According to DFT-r2SCAN, stannite Cu2HgGeS4 (I-42m) has an enthalpy of formation of -0.40 eV/atom.
At the DFT-r2SCAN level, a (1 1 0)-oriented surface of rubidium iodate (RbIO₃) (Pmn2₁) (film 10.9 angstroms in thickness) shows a calculated band-gap energy of 3.57 eV. Experimentally, bulk RbIO3 (R3m) has a band gap of 4.0 eV (powder).
According to PET-OMat-S (machine-learned potential), antifluorite potassium hexabromorhenate(IV) (remark: not the ground state) has a bulk modulus B of 11 GPa.
At the SCAN+rVV10 level, HfZrNi₂Au (Cmmm) (remark: doubtful: it includes the strain energy of another functional's geometry) shows an enthalpy of formation of -0.69 eV/atom.
According to DFT (LDA), a (0001)-oriented surface of Fe₃Ir (R3̄m) (film 4.3 angstroms in thickness) has a total magnetic moment per atom of 2.17 Bohr magnetons per atom.
According to MS1, ZnCd3Si4As8 (C2) has an average electron effective mass of 0.10 m_e.
At the N12 level, Fe substituting for Hg in Cu2HgSiSe4 (Pmn21) (1 in 4) shows a net μ_spin per cell of 4 Bohr magnetons and a highest spin moment of any atom of 3.061 Bohr magnetons.
According to SOGGA, a neutral Nb vacancy (11-fold site) in Nb5Ga2Sb (I4/mcm) (32-atom cell, from the pure elements) (remark: doubtful: it includes the strain energy of another functional's geometry) has an E_form of 3.10 eV.
At the optB88-vdW level, a (1 0 0)-oriented surface of CaPdAuAg (I4̄m2) (film 8.3 angstroms in thickness) shows a work function φ of 3.22 eV.
According to PET-OMAD-S (machine-learned potential), Mg₂HfGa₅ (I4/mmm) has a bulk modulus B of 68 GPa.
According to PBEsol+DMFT, ordered TiTa₀.₅Nb₀.₅C₂ (R3̄m) has a largest paramagnetic-state d-shell local moment at long times of 0.080 Bohr magnetons and a largest unscreened (instantaneous) d-shell local moment of 1.646 Bohr magnetons.
According to DFT-PBEsol, V₅Ir₄Pt (P4/mmm) has a mean atomic volume of 13.5 Å^3/atom.
According to DFT-r2SCAN, the (100) surface of AlB2As3 (I-4m2) (8.9 Å film) has a calculated band-gap energy of 0.00 eV.
According to DFT-r2SCAN, a (001) thin film of Rh₄Pd (film thickness ~14 Å, {110}-oriented with respect to the parent cubic axes, Ir in place of the outermost Rh) has a work function φ of 5.22 eV.
At the DFT-r2SCAN level, a sheet of SnZrO3 (R-3) (1 layer) (remark: doubtful) shows an average electron effective mass of 1.60 m_e.
At the DFT-HSE06 level, a (1 0 0)-oriented surface of RbKMgH₄ (I4mm) (film 6.1 angstroms in thickness) shows a calculated minimum direct band gap of 3.111 eV.